Calculated properties

r²SCAN+D3(BJ)-ATM gives orthorhombic MgCuVO<sub>4</sub> (space group Cmcm, no. 63) a static dielectric constant of 11.9.
DFT-r2SCAN predicts that CdAg2ZrS4 (space group I-4) has a calculated bandgap energy of 1.90 eV.
DFT-PBEsol predicts that Ti3Pt (space group Pm-3n) has an atomic volume of 15.5 Å^3/atom. As measured, Ti3Pt (Pm-3n) has a volume of 15.91 Å³/atom (diffraction).
PET-OMAD-S (machine-learned potential) gives intermetallic Ti₂RuAgAl₂ (space group P-6m2) (remark: without LO-TO splitting) a highest Γ-point phonon frequency of 340 1/cm.
PET-MAD-S 1.6 (machine-learned potential) predicts that alpha-AlF3 (space group R-3c) has an atomic volume of 10.7 Å^3/atom. As measured, it has a volume of 10.92 Å³/atom (diffraction).
rev-vdW-DF2 gives cubic SrHfF<sub>6</sub> (space group Fm-3m, no. 225) (started as R-3) an E<sub>form</sub> of -3.96 eV atom⁻¹.
PBEsol+D3 predicts that monoclinic BiPTe<sub>2</sub>I<sub>2</sub> (space group Pm, no. 6) has an atomic volume of 32.5 Å^3/atom.
N12 gives cubic NbCd<sub>3</sub> (space group Pm-3m, no. 221) an E<sub>form</sub> of 0.12 eV atom⁻¹.
HSEsol predicts that monoclinic InAl<sub>6</sub>Sb<sub>3</sub>As<sub>4</sub> (space group C2/m, no. 12) (at 2 GPa) has a calculated bandgap energy of 0.00 eV.
DFT-HSE06 gives zinc-blende cadmium selenide (space group F-43m, no. 216) a calculated bandgap energy of 1.51 eV. As measured, it has a band gap of 1.7 eV (sphalerite, 300 K, direct).
sX-LDA gives T2-MgAl<sub>2</sub>C<sub>2</sub> an atomic volume of 10.9 Å^3/atom. Experimentally, MgAl2C2 (P-3m1) has a volume of 11.49 Å³/atom (298 K, diffraction).
r²SCAN+D3(BJ) gives InGaAl3N5 (space group R3m) an electron band mass of 0.26 mₑ.